Simulation summary

Ba2TiSnO6 (P4/mmm), at 4 GPa
functional: GGA-PBEsol
calculated E_gap: 2.72 eV

cubic InN (F-43m, no. 216), +1% isotropic strain within the (111) plane
functional: PET-MAD-S 1.6 (machine-learned potential)
remark: without LO-TO splitting
maximum zone-center phonon frequency (no LO-TO splitting): 453 cm⁻¹
measured: InN (F-43m): highest zone-centre phonon = 457 cm⁻¹ (film, Raman scattering)

hexagonal Cl3CsMg, -2.4% isotropic strain within the (0001) plane
functional: GGA-PBE
lowest q = 0 optical phonon frequency ν_opt (minus sign if imaginary): 32.99 cm⁻¹
ε∞ (isotropic average): 2.708

BaAl2B2O7 (R32), +3% biaxial strain in the (0001) plane, other dimensions held
functional: GGA-PBEsol
remark: without LO-TO splitting
maximum zone-center phonon frequency (no LO-TO splitting): 1217 cm⁻¹

orthorhombic ordered Mg0.4Zn0.6O (Imm2, no. 44), under biaxial strain of +3% in the (010) plane, other dimensions fixed
functional: mBJ
calculated smallest direct gap: 3.118 eV
measured: Mg0.4Zn0.6O (alloy, wurtzite, P63mc): optical gap = 4.35 eV (film, 298 K, approximate, excitonic absorption edge, barrier layers, optical transmittance)

monoclinic ordered Cd0.75Hg0.25Te (Cm, no. 8)
functional: Stillinger-Weber (force field)
average volume per atom: 33.9 A^3/atom

tetragonal O6Pb2TaY (P4/mmm, no. 123)
functional: SevenNet-0 (machine-learned potential)
average volume per atom: 15.1 A^3/atom

tetragonal C2TaV (P4/mmm, no. 123)
functional: GGA-PBE
enthalpy of formation: -0.53 eV per atom

trigonal GeSi2 (P3m1, no. 156), uniaxial [0001] strain of -1%
functional: r²SCAN
average volume per atom: 20.8 A^3/atom

NiAl (R-3m)
functional: GGA-PBE
crystal density: 5.449 g cm⁻³
mean NN distance: 2.441 Å
lattice constant a: 2.737 Å
c-axis length: 24.14 Å
average distance from the Ni site to its 12 nearest neighbors: 2.612 Å
measured: NiAl (B2, Pm-3m): density = 5.96 g/cm³

monoclinic In8S3Se3Te2 (Pm, no. 6)
functional: PBE+D3(BJ)
d_min(S–first shell): 2.530 Å
distance from sulfur to the furthest atom in its first coordination sphere: 2.571 Å

monoclinic Ge2N8SiSn3 (Pm, no. 6), -0.75% isotropic strain within the (100) plane
functional: PET-MAD-S 1.6 (machine-learned potential)
average volume per atom: 14.0 A^3/atom

Cs2SiF6 (Fm-3m), +2% uniaxial strain along [111], other dimensions held
functional: GGA-PBEsol
strain energy Es: 0.661 meV per atom
uniaxial stress σ (positive in tension): 0.517 GPa

rhombohedral Al2As4Ga3Sb (R3m, no. 160)
functional: MACE-MPA-0 (machine-learned potential)
c44: 26.11 GPa

m-B3Ni4, under biaxial strain of +2% in the (100) plane, other dimensions fixed
functional: GGA-PBE
calculated E_gap: 0.00 eV

orthorhombic NbTa2W3 (Cmmm, no. 65), +1% isotropic strain within the (001) plane
functional: r²SCAN
average DOS within approximately ±0.2 eV of the Fermi level: 0.719 states/eV per atom
strain energy Es: 3.383 meV per atom
average of the two in-plane principal stresses (tension taken as positive): 3.203 GPa

trigonal B2NP (P3m1, no. 156)
functional: r²SCAN
average volume per atom: 8.8 A^3/atom

orthorhombic HfN4Ti2Zr (Fmmm, no. 69)
functional: GGA-PBE
average volume per atom: 10.9 A^3/atom

trigonal ordered Na0.5Li0.5S (P3m1, no. 156), +1.5% isotropic strain within the (0001) plane
functional: GGA-PBE
average volume per atom: 20.4 A^3/atom

YRu2P2 (I4/mmm), +1% uniaxial strain along [001]
functional: PET-OMat-S (machine-learned potential)
average volume per atom: 15.8 A^3/atom

orthorhombic ordered AlP0.25As0.75 (Amm2, no. 38), in the Ga4PAs3 lattice
functional: PBEsol0
calculated smallest direct gap: 2.816 eV

rock-salt LaTe (Fm-3m)
functional: r²SCAN+D3(BJ)
remark: doubtful: it includes the strain energy of another functional's geometry
enthalpy of formation: -1.85 eV per atom
measured: formation enthalpy = -1.447 eV/atom (298 K, Knudsen effusion mass spectrometry)

trigonal Ge2SbScTe5 (P3m1, no. 156)
functional: GGA-PBE
calculated smallest direct gap: 0.413 eV

trigonal AlAs3In2 (P3m1, no. 156)
functional: HSE03
calculated smallest direct gap: 0.874 eV